Within r²SCAN, tetragonal Al2Ir3Nb (space group P4/mmm) is found to have a mean atomic volume of 14.2 Å^3/atom.

trigonal C4CrSiTi2 (space group P3m1) was studied in r²SCAN, where its mean atomic volume equals 11.9 Å^3/atom.

B2 AgCd (+0.75% biaxial strain in the (001) plane) was studied in r²SCAN, where its mean atomic volume equals 18.9 Å^3/atom. In the lab, unstrained AgCd (Pm-3m) shows a volume of 18.46 Å³/atom (diffraction).

tetragonal CdCu2HfSe4 (space group I-42m) (+1% uniaxial strain along [001]) was studied in MACE-MPA-0 (machine-learned potential), where its mean atomic volume equals 25.2 Å^3/atom.

orthorhombic B4V3 (space group Immm) (+1.5% uniaxial strain along [001]) was studied in GGA-PBEsol, where its mean atomic volume equals 8.4 Å^3/atom. In experiments on unstrained B4V3 (Immm), the volume is 8.52 Å³/atom (diffraction).

Ca2Sr2SiGe (space group P-4m2) (at 4.5 GPa) was studied in r²SCAN, where its mean atomic volume equals 30.5 Å^3/atom.

rhombohedral Ga4PdRu3 (space group R-3m) was studied in GGA-PBEsol, where its mean atomic volume equals 13.6 Å^3/atom.

tetragonal Al9NiRu2Ti4 (space group P4mm) (+3% uniaxial strain along [001]) was studied in PET-OMat-S (machine-learned potential), where its mean atomic volume equals 15.1 Å^3/atom.

tetragonal Pt5Sn2 (space group P4/mmm) was studied in mBEEF, where its mean atomic volume equals 17.0 Å^3/atom.

Within rev-vdW-DF2, monoclinic BiLiO2 (space group P2_1/m) is found to have a mean atomic volume of 14.7 Å^3/atom. As measured, BiLiO2 (Ibam) has a volume of 14.51 Å³/atom (diffraction).

orthorhombic aluminum monoxide (space group Imm2) (-3% biaxial strain in the (010) plane) was studied in PET-OMAD-S+D3(BJ) (machine-learned potential), where its mean atomic volume equals 13.9 Å^3/atom.

Within HSE06+D3(BJ), orthorhombic BrIrSe (space group Pmmn) (at 2 GPa) is found to have a mean atomic volume of 21.1 Å^3/atom.

Within r²SCAN, tetragonal As4BeCdPb2 (space group I-4) (-1.2% uniaxial strain along [110]) is found to have a mean atomic volume of 26.4 Å^3/atom.

Within PET-OMat-S (machine-learned potential), NaLaNiCuAs2 (space group P-6m2) (-1.6% biaxial strain in the (0001) plane) is found to have a mean atomic volume of 20.2 Å^3/atom.

Within PET-OMat-S (machine-learned potential), tetragonal Al3NbNi2 (space group P4/mmm) is found to have a mean atomic volume of 13.6 Å^3/atom.

Within PET-OMat-S (machine-learned potential), rhombohedral Co4Ga2MnV (space group R3m) (R3m order with 75% unlike pairs) is found to have a mean atomic volume of 11.9 Å^3/atom.

Within GGA-PBEsol, tetragonal NbO8Rb3 (space group I-42m) is found to have a mean atomic volume of 16.5 Å^3/atom.

Within PET-MAD-S 1.6+D3(BJ) (machine-learned potential), rhombohedral AuCa2IO2 (space group R-3m) (+1.5% biaxial strain in the (10-10) plane) is found to have a mean atomic volume of 21.5 Å^3/atom.

triclinic C18H10Cl2O2S2 (space group P-1) (at 0.5 GPa) was studied in PET-MAD-S 1.6+D3(BJ) (machine-learned potential), where its mean atomic volume equals 10.7 Å^3/atom. When C18H10Cl2O2S2 (P-1) at ambient pressure is measured, the volume is 11.20 Å³/atom (130 K, diffraction).

Within LDA, Ca2ZrPdO6 (space group Fm-3m) is found to have a mean atomic volume of 12.1 Å^3/atom.

Within SevenNet-l3i5 (machine-learned potential), rhombohedral Co3Si2 (space group R-3m) is found to have a mean atomic volume of 12.2 Å^3/atom.

hexagonal BaBiCu (space group P6_3/mmc) was studied in WC, where its mean atomic volume equals 29.4 Å^3/atom. Experimentally, BaBiCu (P63/mmc) has a volume of 30.43 Å³/atom (diffraction).

A15 iron was studied in GGA-PBEsol, where its mean atomic volume equals 11.1 Å^3/atom. In experiments on Fe (Im-3m), the volume is 11.64 Å³/atom (10 K, diffraction).

Within r²SCAN+D4, triclinic C5H4N2O3Se2 (space group P-1) is found to have a mean atomic volume of 11.7 Å^3/atom.